## ZnHg2MgTe2S2 (space group No. 42)
GGA-PBEsol results
mean atomic volume: 27 Å^3/atom

## Sn2CdSrO6 (space group No. 146)
HSE results
remark: doubtful: it includes the strain energy of another functional's geometry
ΔE_mix vs. R-3 CdSnO3 and R-3 SrSnO3: -1.453 meV/atom

## SrLaSi4 (space group I-4m2)
GGA-PBEsol results
lowest q = 0 optical phonon frequency ν_opt (minus sign if imaginary): 119.9 cm-1
phonon resistivity ρph perpendicular to c at T = 300 K: 25.18 micro-ohm cm
c-axis resistivity due to electron-phonon scattering at 300 K: 52.51 micro-ohm cm
electron-phonon mass enhancement parameter λ: 0.483
electron mean free path λ (300 K): 6.651 nm

## Zn2KBO3Cl2 (space group No. 155)
DD-RSH-CAM results
calculated band gap: 8.6 eV
observed: optical gap = 6.42 eV (UV absorption edge)

## YClIBr (space group C2)
PET-OMat-S+D3(BJ) (machine-learned potential) results
compression modulus: 10 GPa

## InZnAg2 (space group No. 65)
MACE-MPA-0 (machine-learned potential) results
mean atomic volume: 19 Å^3/atom

## Pt10RhIr (space group No. 12), under biaxial strain of +4.5% in the (001) plane
HSE results
mean atomic volume: 15 Å^3/atom

## ZnHgMgSe3 (space group No. 156), under biaxial strain of -3% in the (11-20) plane
AM05 results
mean atomic volume: 25 Å^3/atom

## PtLaSi (space group No. 109)
r²SCAN results
remark: without LO-TO splitting
highest phonon wavenumber at q = 0 (without LO–TO splitting): 321 cm-1

## LuGeBi (space group No. 63)
GGA-PBEsol results
E_form: -0.5 eV atom⁻¹

## MoW3 (space group No. 25)
r2SCAN+rVV10+SOC results
calculated band gap: 0.0 eV

## AlPdPtMg (space group No. 216)
HSE results
mean atomic volume: 15 Å^3/atom

## Ba2SrNa (space group Cmmm)
HSE results
remark: doubtful: it includes the strain energy of another functional's geometry
E_form: 0.0 eV atom⁻¹

## TiZrHf4N4 (space group No. 10)
SevenNet-0 (machine-learned potential) results
transverse wave speed cT in a polycrystalline solid: 1.989 km/s
Debye temperature from elastic constants: 280.6 K

## Zn2Pb4Se3Te3 (space group No. 8)
DFT-LDA results
mean atomic volume: 29 Å^3/atom

## Zn2SeTe (space group No. 31)
r²SCAN results
lowest q = 0 optical phonon frequency ν_opt (minus sign if imaginary): 52.95 cm-1
orientation-averaged phonon thermal conductivity at 300 K: 10.58 W/(m K)
orientation-averaged phonon thermal conductivity at 300 K for isotopically pure material: 11.02 W/(m K)

## FeCrV2 (space group No. 225)
HSE results
mean atomic volume: 12 Å^3/atom

## Mn2CaP2 (space group No. 11)
r²SCAN results
remark: doubtful; without LO-TO splitting
highest phonon wavenumber at q = 0 (without LO–TO splitting): 328 cm-1

## InAg6 (space group No. 12)
MACE-MPA-0 (machine-learned potential) results
mean atomic volume: 19 Å^3/atom

## SnRhV (space group No. 216), constrained to the TaRhSn lattice
B1WC results
calculated lowest direct bandgap: 1.676 eV

## AsPO2F6 (space group No. 2)
HSE06+D3(BJ) results
E_form: -2.3 eV atom⁻¹

## Zn3Hf (space group No. 221)
rev-vdW-DF2 results
calculated band gap: 0.0 eV

## MoTiHf2N4 (space group No. 10)
r2SCAN+SOC results
density of states within about 0.2 eV of the Fermi energy: 0.290 states/eV per atom

## Ru3AgNi2 (space group P3m1)
WC results
density of states within about 0.2 eV of the Fermi energy: 1.104 states/eV per atom
spin polarisation of the electronic states near the Fermi level: -32.52 %
maximum local spin moment: 0.393 μB